DFT results

Mg2NiO4 in Cmmm, No. 65 by r²SCAN+U -> bulk elastic modulus 140 GPa
AcP in Fm-3m, No. 225 by HSE06 -> mean atomic volume 31.1 Å3/atom
Li4CaZn in P-6m2, No. 187, (10-10) slab by PET-MAD, on structures that it relaxed and DFT didn't (remark: on the LiCa side of (10−10), next to Ca, Li and Zn) -> activation energy for N2* dissociation (ML potential energies and geometries) 1.35 eV, transition-state energy for N2 dissociation (MLIP energies and geometries) -0.84 eV, co-adsorption energy of neighbouring N2 fragments from a machine-learning interatomic potential at its own optimised geometries -2.80 eV
Cs6Tl2YTe4F23 in P2/m, No. 10, (110) slab by band alignment in G0W0 (on r²SCAN's bands) (remark: from the mean of two faces 0.3 eV apart; a learned potential puts a cut that couldn't be used 0.14 J/m² lower; the crystal distorts in a learned potential) -> ionisation energy of the most stable surface (G₀W₀) 6.40 eV, depth of the G0W0 quasiparticle conduction band edge below the vacuum level 1.20 eV
IrSi2 in Fm-3m by r2SCAN -> net magnetic moment μ 0.00 Bohr magnetons per atom
K4Si5O12 in I-4, No. 82 by HSE06 -> theoretical smallest valence-to-conduction band separation at the same k-point 5.84 eV
Pd6Zn2B in Fm-3m, No. 225 by r2SCAN -> elastic shear modulus 51 GPa, E 138 GPa
K3B6O10Br in R3m, No. 160 by r2SCAN -> mean atomic volume 13.1 Å3/atom [experiment: volume 13.12 Å³/atom (296 K, diffraction)]